Al6Cu2CoRu (#156) | HSE12 | cell volume per atom 14.5 Å³/atom
C10H6Cl2N2S2 (#2) | r2SCAN+D3(BJ) | minimum optical phonon frequency ω_min at the Γ point (imaginary modes negative) 49.98 cm⁻¹
Pd8Hf (#139), +1% uniaxial strain along [001] | r2SCAN+SOC | electronic DOS in a window of about ±0.2 eV centered on the Fermi energy 0.882 states/eV per atom | total energy per atom referenced to zero strain 0.546 meV/atom | longitudinal stress in uniaxial tension (+) or compression (−) 0.908 GPa
Sr2PtCu (P63/mmc), +3% biaxial strain in the (0001) plane | r²SCAN (remark: doubtful) | lattice strain Δd/d0 of the (0001) planes -1.371 %
CuHgF5 (C2/m) | HSE | net magnetization 0.29 μB/atom
GaAgOS (#14) | GGA-PBEsol | effective mass of electrons 0.29 mₑ
Sb6MoO12 (#148) | DFT-LDA (remark: doubtful) | directionally averaged hole effective mass (harmonic mean) 1.236 mₑ
AlLiRb2H6 (#225) | LAK | cell volume per atom 13.3 Å³/atom
TiBaO3 (#221), at 12 GPa | rigid-ion Morse (force field) | polycrystalline shear modulus in the Voigt-Reuss-Hill approximation 108.7 GPa | VRH Young's modulus 279.4 GPa | elastic constant C11 309.4 GPa | elastic constant C12 171.1 GPa | elastic constant C44 147.1 GPa | ν_VRH 0.286; vs measured: TiBaO3 (P4mm) at ambient pressure: shear modulus = 37 GPa (298 K), Poisson's ratio = 0.3 (ceramic, approximate value); TiBaO3 (cubic, Pm-3m) at ambient pressure: Young's modulus = 120 GPa (ceramic, above Tc), C11 = 214 GPa, C12 = 140 GPa, C44 = 119 GPa
Hf4NbS8Te2 (P3m1), +2% uniaxial strain along [11-20], other dimensions held | r2SCAN+rVV10 | mean nearest-neighbour (NN) spacing 2.572 Å | shortest Te nearest-neighbour distance 2.821 Å | first-shell Te bond distance (max.) 2.874 Å
La4WAs2Te (P2/m) | r2SCAN+SOC | formation energy from the elements -0.84 eV atom⁻¹
Sc3Sn (Pm-3m) | DFT-LDA | bulk modulus B 76 GPa
CoRu3Sc2 (#166), -1% uniaxial strain along [0001] | r²SCAN | cell volume per atom 15.5 Å³/atom
PdIr3Sc2Si4 (#115), on the lattice of La2Ir3PdSi4 | HSE | electronic DOS in a window of about ±0.2 eV centered on the Fermi energy 0.387 states/eV per atom
Ga7N2As3Sb2 (R3m), at 0.5 GPa | HSE | electronic DOS in a window of about ±0.4 eV centered on the Fermi energy 0.091 states/eV per atom
BiEu2Sb2 (#71) | PBEsol+U+SOC | net magnetization 2.80 μB/atom
GaInP2 (#156) | HSE | computed electronic band gap 1.46 eV; vs measured: GaInP2 (alloy, F-43m): band gap = 1.9 eV (295 K)
PbB2ZrO6 (R-3), at 8 GPa | rMGGAC | computed electronic band gap 4.33 eV
Al4CuCoTi2 (#166) | revTPSS | electronic DOS in a window of about ±0.2 eV centered on the Fermi energy 0.805 states/eV per atom
AlAuTi2 (#139) | GW (G0W0@PBE) | computed electronic band gap 0.00 eV
Ge3Si3N8 (#5) | PET-MAD-S 1.6+D3(BJ) (machine-learned potential) | bulk modulus B 246 GPa
C10H10F6IN2P (#12) | DD-PBE0 | computed min. direct gap 6.627 eV
Pd3Mg (#194) | r²SCAN | theoretical density 9.348 g/cc | mean nearest-neighbour (NN) spacing 2.774 Å | lattice parameter along the a axis 5.588 Å | c 4.514 Å | average distance from the Mg site to its 12 nearest neighbors 2.784 Å
CrRbCs2F6 (#225) | HSE | computed electronic band gap 5.96 eV